Computed values

VTe2 [#186]; HSE12; calculated band gap 0.00 eV
K3Cs5S2Se2 [#8], under uniaxial strain of +1.2% in the [100] direction; DFT-r2SCAN; volume 43.7 Å³/atom
MgTaCo2 [P4/mmm]; PBEsol+DMFT; largest lasting moment of a d shell in the paramagnet 0.339 μB; largest instantaneous moment of a d shell 1.431 μB; mass enhancement of the quasiparticles 1.606
Co2MoSi3 [P-4m2]; LDA (VWN); density of states within about 0.2 eV of the Fermi level 0.059 states/eV per atom
CuCo3Nb2 [#166]; DFT-r2SCAN (remark: doubtful: the cells may be in different spin or electronic states, so their differences needn't come from the stated change); bulk modulus 237 GPa
AlGa2InAs4 [#121]; PET-OMAD-S (machine-learned potential); volume 24.1 Å³/atom
AlAgBa [#129]; DFT-PBEsol; bulk modulus 28 GPa
Sn4AsI5 [#12]; DFT (LDA); volume 34.9 Å³/atom
HfNb2 [P-62m]; PET-OMat-S (machine-learned potential); formation energy 0.24 eV/atom
MgGeS2 [#186], with the lattice vectors of MgSnS2; r2SCAN+rVV10+SOC; calculated band gap 1.65 eV
V2ZnO6 [#5], ε_biax = +0.75% in the (100) plane; B3LYP; calculated band gap 4.37 eV; vs measured: unstrained V2ZnO6 (C2/m): band gap = 2.09 eV (powder, diffuse reflectance)
LaNaSe2 [#164]; GW (G0W0 from HSE06); calculated band gap 3.43 eV